DFT (LDA) gives a nanosheet of AuHO2 (Pmn21, orthorhombic) (5-layer) (remark: doubtful) an electron affinity of 5.80 eV.
DFT-PBEsol predicts that the (100) CuLaOTe surface (P4/nmm, tetragonal) (film 6.2 angstroms in thickness) has an electron affinity of 2.25 eV.
DFT-PBEsol predicts that the (010) Al2GaInS6 surface (Cm, monoclinic) (film 3.7 angstroms in thickness) has an electron affinity of 4.18 eV.
PBEsol+D3 predicts that the (010) Cd3MgS2Se2 surface (Cm, monoclinic) (film 4.2 angstroms in thickness) has an electron affinity of 3.63 eV.
optB88-vdW gives a slab cut parallel to the (0001) plane of Al2O3 (ca. 9 Å thick, outermost aluminum exchanged for scandium) an electron affinity of 0.67 eV.
HSEsol predicts that the (010) Zn2SrBaO2S2 surface (Amm2, orthorhombic) (film 9.6 angstroms in thickness) has an electron affinity of 2.21 eV.
DFT-PBEsol gives the (010) baddeleyite-type TiO2 surface (film 4.9 angstroms in thickness) an electron affinity of 3.81 eV. Experimentally, TiO2 (phase not stated) has an electron affinity of 3.9 eV.
optB88-vdW gives the (010) orthorhombic SnCd2O4 surface (film 10.1 angstroms in thickness) an electron affinity of 5.54 eV.
DFT (LDA) predicts that the (11-20) surface of SnPbSSe (P3m1) (8.1 Å film) (remark: doubtful: the cells may differ in a second way, such as a distortion that only some of them made, so their differences needn't come from the stated change) has an electron affinity of 4.11 eV.
DFT-PBEsol predicts that the (11-20) surface of YScAlN3 (P3m1) (6.4 Å film) has an electron affinity of 2.06 eV.
DFT-PBE gives a nanosheet of WSSe (P-3m1, trigonal) (1-layer-thick film) (remark: doubtful) an electron affinity of 3.98 eV.
DFT-PBEsol predicts that the (0001) surface of alpha-quartz SiO2 (P3221) (9.1 Å film) has an electron affinity of 4.75 eV. When SiO2 (amorphous) is measured, the electron affinity is 0.9 eV (300 K, approximate).
DFT-PBEsol gives the (11-20) AlScP2 surface (P3m1, trigonal) (film 6.0 angstroms in thickness) an electron affinity of 3.83 eV.
PBEsol+D3 gives the (11-20) GaInAsSb surface (R3m, rhombohedral) (film 8.8 angstroms in thickness) an electron affinity of 3.90 eV.
WC predicts that the (100) TiHfO4 surface (C2/m, monoclinic) (film 15.0 angstroms in thickness) has an electron affinity of 3.87 eV.
DFT-PBE gives a slab cut parallel to the (11-20) plane of ZnSiPAs (thickness ≈ 8 Å, indices referred to the ordered cell) an electron affinity of 4.81 eV.
HSE06@PBE gives the (010) Ge2N2O surface (Cmc21, orthorhombic) (film 8.8 angstroms in thickness) an electron affinity of 4.59 eV.
PBE+D3(BJ) gives a sheet of Sn3GeS8 (P2/m) (1 layer) an electron affinity of 5.44 eV.
DFT-PBEsol predicts that the (11-20) ScKSTe surface (R3m, rhombohedral) (film 6.1 angstroms in thickness) has an electron affinity of 3.23 eV.
DFT (r2SCAN) gives the (110) surface of cubic SrF2 (Fm-3m) (16.3 Å film) an electron affinity of 0.47 eV.
DFT-PBE gives the (11-20) surface of GaBAs2 (R3m) (11.2 Å film) an electron affinity of 4.38 eV.
HSE06@PBE predicts that the (0001) K3Sb surface (P63/mmc, hexagonal) (film 5.3 angstroms in thickness) has an electron affinity of 1.66 eV. Measurements on K3Sb (hexagonal, P63/mmc) find an electron affinity of 1.6 eV (n-type).
vdW-DF-cx gives the (11-20) rhombohedral NbLiO3 surface (R3c, rhombohedral) (film 10.3 angstroms in thickness) an electron affinity of 3.85 eV. In experiments on NbLiO3 (R3c), the electron affinity is 1.5 eV.
r2SCAN+D3(BJ) gives a nanosheet of GaInSe2 (P3m1, trigonal) (1-layer-thick film) (remark: doubtful) an electron affinity of 4.09 eV.
HSE06@PBE gives a nanosheet of BiSbSe2Te (R3m, rhombohedral) (3-layer) an electron affinity of 4.60 eV.
rev-vdW-DF2 predicts that a nanosheet of SnGeS2 (Pmc21, orthorhombic) (2-layer) (remark: doubtful) has an electron affinity of 3.35 eV.
PBEsol0 gives a sheet of GeSSe (P3m1) (4 layers) (remark: doubtful: the step to a band edge, which was taken from another method's bands, may not hold here) an electron affinity of 6.18 eV.
DFT-PBEsol gives the (110) surface of GaAlP2 (Pmc21) (10.0 Å film) an electron affinity of 3.99 eV.
PBE+D3(BJ) gives a nanosheet of CdMgI4 (C2/m, monoclinic) (1-layer-thick film) an electron affinity of 3.96 eV.
DFT (r2SCAN) predicts that the (11-20) surface of wurtzite InP (P63mc) (6.3 Å film) has an electron affinity of 4.13 eV. Experimentally, InP (F-43m) has an electron affinity of 4.4 eV (approximate value).
revPBE gives the (11-20) surface of In2NAs (P3m1) (5.8 Å film) an electron affinity of 4.23 eV.
HSE06@PBE gives the (001) rock salt NaBr surface (Fm-3m, cubic) (film 6.0 angstroms in thickness) an electron affinity of 1.99 eV. When NaBr (Fm-3m) is measured, the electron affinity is 0.4 eV (experimental parameter quoted from the review by Poole et al.).